First-principles data

[GW (G0W0 from PBE)] HgTe [P3221]: calculated band gap Eg = 1.1 eV; vs observed: HgTe (F-43m): band gap 0 eV (a semimetal, at an unstated temperature)
[r2SCAN] ordered Cd0.5Zn0.5S0.75Te0.25 [Pmmm, no. 47]: density = 5.842 g/cm^3, average nearest-neighbor distance ⟨dNN⟩ = 2.654 Å, cell parameter a = 3.863 Å, b lattice parameter = 5.392 Å, c-axis lattice parameter = 7.907 Å, mean distance between the zinc site and the 6 closest atoms = 2.742 Å
[PBE] Hf3Sn3N8 [R-3m, no. 166], (11-20)-plane biaxial strain: -1%: mean atomic volume = 13 Å^3/atom
[vdW-DF] WFeCo2P2 [Pmc2_1, no. 26], (001)-plane biaxial strain: -4.5%: calculated band gap Eg = 0.0 eV
[PBEsol] ZnMn [Pm-3m, no. 221]: N(E) within ~0.2 eV of EF = 0.514 states/eV per atom, ⟨vF⟩ = 2.812 10⁵ m/s, spin polarisation near the Fermi level = -50.83 %, GH = 46.32 GPa, VRH-averaged elastic modulus E = 124.7 GPa, C11 = 144.1 GPa
[PBEsol] CuPTe2 [P-4m2]: density = 5.881 g/cm^3, average nearest-neighbor distance ⟨dNN⟩ = 2.584 Å, cell parameter a = 4.625 Å, c-axis lattice parameter = 4.617 Å, mean distance between the phosphorus site and the 4 closest atoms = 2.583 Å
[r2SCAN] WTiIr2Co4 [Amm2, no. 38]: calculated band gap Eg = 0.0 eV
[r²SCAN+D3(BJ)] In4GaAlN6 [Cm, no. 8], uniaxially strained by -3.6% along [100], zero transverse strain: calculated band gap Eg = 1.0 eV
[PET-OMat-S (machine-learned potential)] sodium germanate [Cmc2_1, no. 36], +3% biaxial strain in (001), no Poisson relaxation: strain energy Es = 10.30 meV/atom, avg. in-plane stress (+ = tension) = 3.482 GPa
[r2SCAN] ordered Ba0.5Sr0.5HfO3 [P4/mmm, no. 123], P4/mmm ordering, 33% unlike pairs: mean atomic volume = 14 Å^3/atom
[MACE-MPA-0 (machine-learned potential)] In3B2PSb4 [R3m]: formation enthalpy = 0.2 eV per atom
[HSE06@PBE] ordered Sn0.25Si0.75O2 [P2/m, no. 10]: calculated band gap Eg = 5.0 eV